At the GGA-PBE level, ZrGeSiO6 (P2) (at 5 GPa) shows a lattice parameter a of 5.235 Å, a unit-cell parameter b of 6.123 Å, a c of 5.576 Å, a density of 3.014 g/cc, a mean nearest-neighbour (NN) spacing of 1.689 Å and a smallest first-neighbour distance of germanium of 1.729 Å.
According to GGA-PBE, V4MnGeSi2 (I4/mcm) has a lattice parameter a of 9.336 Å and a c of 4.805 Å.
At the GGA-PBE level, ZrRe2Mo (P2/m) (at 10 GPa) shows a lattice parameter a of 2.753 Å, a unit-cell parameter b of 4.481 Å, a c of 5.228 Å, a density of 14.63 g/cc, a mean nearest-neighbour (NN) spacing of 2.704 Å and a mean distance d_avg of the 14 nearest atoms from the Re site of 2.924 Å.
Experimentally, unstrained BiFeO3 (perovskite, R3c) has a density of 8.331 g/cm³ (from unit-cell volume). According to rev-vdW-DF2, BiFeO3 (P4mm) (under biaxial strain of +0.8% in the (001) plane) has a lattice parameter a of 3.744 Å, a c of 4.700 Å, a density of 7.884 g/cc, a mean nearest-neighbour (NN) spacing of 1.998 Å, a smallest first-neighbour distance of oxygen of 1.851 Å and a d_max from O to its first coordination shell of 1.977 Å.
At the GGA-PBE level, Pb2ZrTiO6 (Pmm2) shows a lattice parameter a of 4.066 Å, a unit-cell parameter b of 5.776 Å, a c of 5.943 Å, a density of 7.727 g/cc, a mean nearest-neighbour (NN) spacing of 2.050 Å and a smallest first-neighbour distance of lead of 2.369 Å.
When In2O3 (cubic bixbyite, Ia-3) is measured, the density is 7.17 g/cm³ (298 K). According to r²SCAN, In2O3 (Pnma) has a lattice parameter a of 5.730 Å, a unit-cell parameter b of 3.165 Å, a c of 13.11 Å, a density of 7.756 g/cc, a mean nearest-neighbour (NN) spacing of 2.139 Å and a minimum In–neighbor distance d_min of 2.093 Å.
According to r²SCAN, Au2BiScO4 (P-3m1) has a lattice parameter a of 3.440 Å, a density of 9.255 g/cc, a mean nearest-neighbour (NN) spacing of 2.089 Å, a smallest first-neighbour distance of scandium of 2.186 Å and a d_max from Sc to its first coordination shell of 2.186 Å.
At the GGA-PBEsol level, GePb5 (I-4m2) (at 1 GPa) shows a lattice parameter a of 4.666 Å, a c of 20.27 Å, a density of 8.343 g/cc, a mean nearest-neighbour (NN) spacing of 2.851 Å and a mean distance d_avg of the 4 nearest atoms from the Pb site of 2.907 Å.
According to r²SCAN, KAgCl2 (P-3m1) has a lattice parameter a of 4.094 Å, a c of 7.043 Å, a density of 3.538 g/cc and a mean nearest-neighbour (NN) spacing of 2.882 Å.
According to GGA-PBEsol, MnCo6Pt (P4/mmm) (uniaxially strained by +2% along [110]) (remark: doubtful) has a lattice parameter a of 3.566 Å, a c of 6.981 Å, a density of 11.29 g/cc, a mean nearest-neighbour (NN) spacing of 2.457 Å, a smallest first-neighbour distance of manganese of 2.444 Å and a d_max from Mn to its first coordination shell of 2.545 Å.
At the GGA-PBE level, Hg4SSeTe2 (Pm) (at 1.5 GPa) shows a lattice parameter a of 6.296 Å, a unit-cell parameter b of 4.471 Å, a c of 8.961 Å, a density of 7.693 g/cc, a mean nearest-neighbour (NN) spacing of 2.670 Å and a mean distance d_avg of the 4 nearest atoms from the Hg site of 2.741 Å.
At the PBE+U level, Li3MgNi4O8 (R-3m) shows a lattice parameter a of 5.861 Å and a c of 14.39 Å.
At the r²SCAN level, ThSbTe (P4/nmm) shows a lattice parameter a of 4.449 Å, a c of 9.177 Å, a density of 8.802 g/cc and a mean nearest-neighbour (NN) spacing of 3.241 Å.
At the GGA-PBEsol level, Hf2CN (P4/mmm) shows a lattice parameter a of 3.217 Å, a c of 4.547 Å, a density of 13.52 g/cc, a mean nearest-neighbour (NN) spacing of 2.273 Å, a smallest first-neighbour distance of nitrogen of 2.273 Å and a d_max from N to its first coordination shell of 2.275 Å.
According to PBE+U, Sr4MnSn3O12 (P4/mmm) has a lattice parameter a of 4.074 Å and a c of 16.20 Å.
At the PBE+U level, EuSc2PtSi3 (Pnma) shows a lattice parameter a of 12.03 Å, a unit-cell parameter b of 4.109 Å and a c of 10.77 Å.
When LaPt2B (P6222) is measured, a = 5.522, c = 7.898 Å (diffraction). At the GGA-PBE level, LaPt2B (P6222) shows a lattice parameter a of 5.564 Å, a c of 8.015 Å, a density of 12.52 g/cc, a mean nearest-neighbour (NN) spacing of 2.374 Å, a smallest first-neighbour distance of lanthanum of 3.086 Å and a d_max from La to its first coordination shell of 3.330 Å.
According to rev-vdW-DF2, MoVSeTe3 (P3m1) has a lattice parameter a of 3.496 Å, a c of 13.58 Å, a density of 7.030 g/cc and a mean nearest-neighbour (NN) spacing of 2.648 Å.
At the GGA-PBE level, TiNiP (Pnma) shows a lattice parameter a of 6.059 Å, a unit-cell parameter b of 3.568 Å and a c of 6.929 Å.
When FeB (Pnma) is measured, a = 5.501, b = 2.948, c = 4.06 Å (powder X-ray diffraction, on the paper's own axes). When unstrained FeB (Pnma) is measured, the density is 6.75 g/cm³. According to GGA-PBEsol, FeB (Pnma) (-0.5% uniaxial strain along [001]) has a lattice parameter a of 5.324 Å, a unit-cell parameter b of 2.945 Å, a c of 3.938 Å, a density of 7.171 g/cc, a mean nearest-neighbour (NN) spacing of 1.952 Å and a smallest first-neighbour distance of iron of 2.111 Å.
According to GGA-PBEsol, OsTcO6 (P4/mmm) has a lattice parameter a of 5.267 Å, a c of 3.718 Å, a density of 6.183 g/cc, a mean nearest-neighbour (NN) spacing of 1.858 Å and a smallest first-neighbour distance of osmium of 1.858 Å.
At the PBE+D3(BJ) level, VSn2Se6 (P-3m1) shows a lattice parameter a of 3.731 Å, a c of 17.47 Å, a density of 6.010 g/cc, a mean nearest-neighbour (NN) spacing of 2.654 Å, a smallest first-neighbour distance of selenium of 2.557 Å and a d_max from Se to its first coordination shell of 2.703 Å.
According to r²SCAN, Pt2Ni3Ge2Si3 (P3m1) (at 6 GPa) has a lattice parameter a of 3.619 Å, a c of 12.82 Å, a density of 9.086 g/cc, a mean nearest-neighbour (NN) spacing of 2.366 Å, a smallest first-neighbour distance of silicon of 2.317 Å and a d_max from Si to its first coordination shell of 2.597 Å.
According to rev-vdW-DF2, WMoSe2Te2 (P3m1) (under biaxial strain of +1.5% in the (0001) plane) has a lattice parameter a of 3.469 Å, a c of 13.49 Å, a density of 8.183 g/cc, a mean nearest-neighbour (NN) spacing of 2.624 Å, a smallest first-neighbour distance of selenium of 2.568 Å and a d_max from Se to its first coordination shell of 2.573 Å.